Calculations on BaAcPdAg (Amm2, No. 38) with r2SCAN yield an average volume per atom of 31.7 Å3/atom. With r2SCAN, we obtain for NbAs2 (C2/m, No. 12) an average volume per atom of 18.2 Å3/atom. In the lab, NbAs2 (C2/m) shows a volume of 18.01 Å³/atom (295 K, diffraction). With r2SCAN+rVV10, we obtain for η-AlF3 an average volume per atom of 13.9 Å3/atom. Experiment gives AlF3 (R-3c) a volume of 10.92 Å³/atom (diffraction). With r2SCAN+rVV10, we obtain for KNaHF (R3m, No. 160) an average volume per atom of 16.1 Å3/atom. With r2SCAN+rVV10, we obtain for TmAgS2 (Pmma, No. 51) an average volume per atom of 23.9 Å3/atom. Calculations on YMnH8 (I-4m2) with r2SCAN yield an average volume per atom of 6.8 Å3/atom. With r2SCAN+rVV10, we obtain for Rb2Cd3InAs4 (Cm, No. 8) an average volume per atom of 28.6 Å3/atom. With r2SCAN+rVV10, we obtain for B1 TmSb an average volume per atom of 28.2 Å3/atom. When it is measured, the volume is 29.65 Å³/atom (diffraction). Calculations on Na3Cu3P2 (Cmcm, No. 63) with r2SCAN+rVV10 yield an average volume per atom of 18.5 Å3/atom. Calculations on TaVP (Pnma, No. 62) with PBEsol yield an average volume per atom of 13.6 Å3/atom. With r2SCAN, we obtain for KTaSiO5 (Pba2, No. 32) an average volume per atom of 13.5 Å3/atom. Calculations on ScMg4 (R-3m, No. 166) with r2SCAN yield an average volume per atom of 22.8 Å3/atom.